Simulation summary

[r2SCAN meta-GGA] RbCd3CoF9 (space group Cc): magnetic moment = 0.21 Bohr magnetons per atom
[DFT (PBEsol)] Fe3Co4Ni5 (space group Pmm2), +1.8% shear strain between [001] and [010]: magnetic moment = 1.45 Bohr magnetons per atom
[DFT (PBEsol)] NdB6 (space group Pm-3m): magnetic moment = 0.50 Bohr magnetons per atom
[DFT (PBEsol)] BaNi2V2O8 (space group R-3): magnetic moment = 0.00 Bohr magnetons per atom
[PBE+U] KCoAsO4 (space group R-3): magnetic moment = 0.43 Bohr magnetons per atom [observed: saturation moment per atom = 0.3143 μB (powder, in a saturating field, 2 K, SQUID magnetisation)]
[r2SCAN meta-GGA] V3NO7 (space group R3m): magnetic moment = 0.55 Bohr magnetons per atom
[DFT (PBE)] RuIr4Co3 (space group P2), +4.5% shear strain between [001] and [010]: magnetic moment = 0.59 Bohr magnetons per atom
[rVV10] rhombohedral CrCl3 (space group R-3): magnetic moment = 0.00 Bohr magnetons per atom [observed: saturation moment per atom = 0.75 μB (rhombohedral low-temperature phase, in a saturating field, 2 K, magnetization)]
[PBE+U] Cu2FeSiTe4 (space group Fmm2), -1.6% equibiaxial strain in (001): magnetic moment = 0.00 Bohr magnetons per atom
[DFT (PBEsol)] Mg4ReN4 (space group P-43m), -3% equibiaxial strain in (001): magnetic moment = 0.19 Bohr magnetons per atom
[PBE+U] Li4TiFe3O8 (space group C2/m): magnetic moment = 0.38 Bohr magnetons per atom
[DFT-LDA] bcc Fe, uniaxial [110] strain of +2.25%: magnetic moment = 1.97 Bohr magnetons per atom [observed: unstrained Fe (Im-3m): saturation moment per atom = 2.22 μB (magnetization)]